First-principles data

| Formula | Space group | System | Functional | Remark | Result | experimental value |
|---|---|---|---|---|---|---|
| LiSn3BiTe5 | R3m | (11-20) surface, 8.8 Å film | HSE06 | - | surface energy 0.21 J/m2 | - |
| monoclinic Cd2ZnSeTe2 | Cm | (010) face, 8.8 Å slab | HSE06 | - | surface energy 0.25 J/m2 | - |
| tetragonal CaNiCN | P4/nmm | - | r2SCAN | - | calculated band gap 0.00 eV | - |
| tetragonal Hf2NbMn3 | P4/mmm | - | BEEF-vdW | doubtful | volume 15.3 Å³/atom | - |
| trigonal Sn2NiF6 | P-3 | atomically thin sheet, 2L | HSE06 | - | magnetic moment 0.22 μB/atom | - |
| tetragonal BeZnTe2 | I-42d | (110) face, 4.1 Å slab | WC | doubtful: it includes the strain energy of another functional's geometry | surface energy 0.42 J/m2 | - |
| Ba4BiTeO | Cmcm | neutral Te vacancy, 28-atom cell, from the pure elements | r2SCAN | - | formation energy 4.63 eV | - |
| tetragonal AcOCl | P4/nmm | (100) face, 4.2 Å slab | HSE06 | - | surface energy 0.49 J/m2 | - |
| Sr2NiSi3 | Pmm2 | neutral Si-on-Ni antisite, 24-atom cell | AM05 | - | density of states within about 0.4 eV of the Fermi level 0.447 states/eV per atom | - |
| K3Na2I5 | Immm | (100) surface, 9.5 Å film | r2SCAN | - | ionization potential 5.68 eV | - |
| monoclinic Sc2Bi3SbTe9 | Cm | Zr dopant on a Bi site (ZrBi) (site 1 of 3), Zr doping level: 11.1% | HSE06+D3(BJ) | - | calculated gap between filled and empty levels 0.848 eV; net spin moment of the cell 1 μB; largest spin moment on one atom 0.554 μB | - |
| cubic BaCuAs | P213 | - | PBEsol | - | formation energy -0.72 eV/atom | - |
| hexagonal LaAuSi | P63/mmc | - | HSE03 | - | density of states within about 0.4 eV of the Fermi level 0.436 states/eV per atom | - |
| n = 2 Ruddlesden–Popper Sr3Ti2O7 | - | Na dopant on a Sr site (NaSr) (12-fold site), 1 out of 6 | r2SCAN | - | net spin moment of the cell 0.999 μB; largest spin moment on one atom 0.176 μB | - |
| trigonal HfSnSSe3 | P3m1 | neutral Se vacancy defect (VSe) (site 1 of 6), 36-atom simulation cell, with respect to the elemental phases | r2SCAN+D3(BJ) | - | formation energy 1.56 eV | - |
| triclinic Cu4Al3GaSe2Te6 | P1 | - | r2SCAN | - | energy of mixing from Cu2Ga2SeTe3 and Cu2Al2SeTe3 in the Cm structure -1.030 meV/atom | - |
| tetragonal GeSi4C4Sn | I-4 | neutral Si vacancy defect (VSi), 40-atom simulation cell, with respect to the elemental phases | PBEsol | - | formation energy 3.56 eV | - |
| hexagonal BaSi4O9 | P-6c2 | - | PBEsol | - | formation energy -2.94 eV/atom | - |
| monoclinic Cd7S2Se3Te2 | Cm | As dopant on a Te site (AsTe) (site 2 of 2), 1 out of 6 | mBEEF | doubtful: the moment doesn't fit the electron count, so bands are partly filled on this k-mesh | net spin moment of the cell 0.764 μB; largest spin moment on one atom 0.154 μB | - |
| zinc-blende GaSb | F-43m | - | HSE06 | - | calculated widest gap near the Fermi level 0.762 eV; calculated gap between filled and empty levels 0.762 eV | band gap = 0.73 eV (zinc blende, 300 K, direct) |
| CoNbGe2 | P4/nmm | (100) surface, 7.4 Å film | r2SCAN | - | density of states within about 0.2 eV of the Fermi level 0.568 states/eV per atom | - |
| cubic Ba4As | Pm-3m | Ge dopant on an As site (GeAs), Ge doping level: 25% | r2SCAN+rVV10 | doubtful | density of states within about 0.4 eV of the Fermi level 1.001 states/eV per atom | - |
| Nb3Mo2 | I4/mmm | - | PBEsol | - | density of states within about 0.4 eV of the Fermi level 0.785 states/eV per atom | - |
| trigonal SrTa2O6 | P-31m | (11-20) face, 10.6 Å slab | HSEsol+SOC | - | calculated band gap 5.80 eV | bulk SrTa2O6 (Pnma): band gap = 4.4 eV (powder, diffuse-reflection absorption spectroscopy) |